DFT results

When Sn3Ga4Os8Ge6 in No. 15 (temperature: 300) is calculated with r2SCAN, the r2SCAN BTE lattice thermal conductivity along c at room temperature is 0.85 W m-1 K-1.
We ran HSE06 on Mo4Nb3Sr3S14F3 in No. 174 and found that its calculated direct band gap is 1.73 eV.
We ran r2SCAN on ThPd3Se4 in No. 223 and found that its shear modulus of elasticity is 21 GPa and its tensile modulus is 59 GPa.
We ran r2SCAN on the (010) surface of ErMn4Fe2Sn6 in Cmm2 and found that its specific surface energy is 0.99 J/m2.
Experiment gives ZnCu2GeS4 (Pmn21) a smallest direct gap of 2.38 eV (300 K, electrolyte electroreflectance), a band gap of 2.07 eV (10 K, polarized absorption) and a density of 4.37 g/cm³ (orthorhombic, experimental density). We ran HSE06 on wurtzite-stannite ZnCu2GeS4 and found that its calculated direct band gap is 1.83 eV, its bandgap calculated with spin–orbit coupling (SOC) is 1.83 eV, its density is 4.31 g/cm3 and its E_compound − E_competing phases is -14 meV/atom.
When Ge4Si5O18 in No. 15 is calculated with r2SCAN, the net magnetic moment μ is 0.00 μB per atom.
We ran HSE06 on Th3La2O9 in No. 119 and found that its ΔE_f is -3.81 eV per atom.
When a (001) slab of V3Nb3O8 in No. 10 is calculated with r2SCAN+U, the valence band maximum below the vacuum level is 2.59 eV.
When InSi2P in No. 63 is calculated with r2SCAN+rVV10, the volume per atom is 22.6 Å3/atom.
When Al2Zr3O12B2 in No. 148 is calculated with r2SCAN, the volume per atom is 10.4 Å3/atom.
We ran HSE06 on MgAgNa3TeO6 in No. 5 and found that its calculated energy gap is 2.46 eV.
We ran PBEsol on In4Sn2Bi in I4/mmm and found that its net magnetic moment μ is 0.00 μB per atom.
We ran BSE on r2SCAN on SO2 in Imm2 and found that its O K-edge linear dichroism is 9.01 Mb and its redshift of the first oxygen K-edge peak from the conduction band onset by the Bethe-Salpeter equation is 5.6 eV.
When ordered Mg0.25Zn0.75O in No. 26 is calculated with r2SCAN, the density is 5.00 g/cm3 and the cohesive energy of the solid is 4.13 eV per atom.
When VTaO4 in No. 77 is calculated with r2SCAN+U, the volume per atom is 11.1 Å3/atom.
When ScTi6B4N5 in R3m is calculated with PBEsol, the net magnetic moment μ is 0.00 μB per atom.
When OsRe2V5ThLu7B32 in No. 6 is calculated with HSE06 (remark: the magnetic order is undecided), the net magnetic moment μ is 0.00 μB per atom.
When InScCdO4 in No. 62 is calculated with r2SCAN, the ΔE_f is -2.33 eV per atom.
We ran r2SCAN+rVV10 on a (100) slab of perovskite-type Rh3YB and found that its specific surface energy is 2.50 J/m2.
When Na2NiHfO4 in P2/m is calculated with r2SCAN, the net magnetic moment μ is 0.00 μB per atom.
When In14LaAs in No. 123 is calculated with r2SCAN+rVV10, the net magnetic moment μ is 0.00 μB per atom.
We ran r2SCAN on a (114) slab of Zn2AgBO4 in No. 121 and found that its specific surface energy is 1.04 J/m2.
When Nb2ScN2H in No. 164 is calculated with r2SCAN, the ΔE_f is -1.35 eV per atom.
When ordered Hg0.5Zn0.5S in No. 122 is calculated with HSE06+D3, the ΔE_f is -0.60 eV per atom.
We ran r2SCAN+rVV10 on N3H12CsGe4Br12 in No. 146 and found that its calculated energy gap is 1.70 eV.
We ran r2SCAN on MnSi3P5 in No. 1 and found that its volume per atom is 15.8 Å3/atom.
We ran r2SCAN on a (112) slab of AlAuLi2As2 in No. 122 and found that its specific surface energy is 0.54 J/m2.
In experiments on InS (orthorhombic, Pnnm), the band gap is 1.9 eV. We ran GW (G₀W₀@r2SCAN) on InS in No. 160 (start: r²SCAN) and found that its calculated energy gap is 1.82 eV.
We ran r2SCAN on a (211) slab of cubic BAs in No. 216 (remark: may be polar) and found that its specific surface energy is 1.91 J/m2.
When BeLiNaF4 in No. 62 is calculated with r2SCAN, the net magnetic moment μ is 0.00 μB per atom.
When Hf3SiN in No. 63 is calculated with the Boltzmann equation for a metal (on r2SCAN's electron-phonon coupling, with PBEsol's spin-orbit correction), the conduction-electron mean free path at room temperature calculated with r2SCAN plus any correction for spin-orbit interaction is 6.5 nm, the r2SCAN electron-phonon resistivity at room temperature, SOC-corrected where applicable is 31.58 μΩ-cm, the line resistivity at 8 nm linewidth and 300 K (square cross-section, r2SCAN with any spin-orbit coupling correction) is 25.5 μΩ-cm, the τ_Drude (300 K, r2SCAN, SOC-corrected where applicable) is 13.4 fs, the maximum-to-minimum directional resistivity ratio is 3.68 and the phonon contribution to the resistivity at room temperature along the best-conducting axis is 17.74 μΩ-cm.
We ran an optimally tuned hybrid (PBE-based, with a spin-orbit correction) on GaInO3 in No. 161 and found that its excess of the minimum direct energy gap over E_g as predicted by the optimally tuned hybrid is 0.07 eV.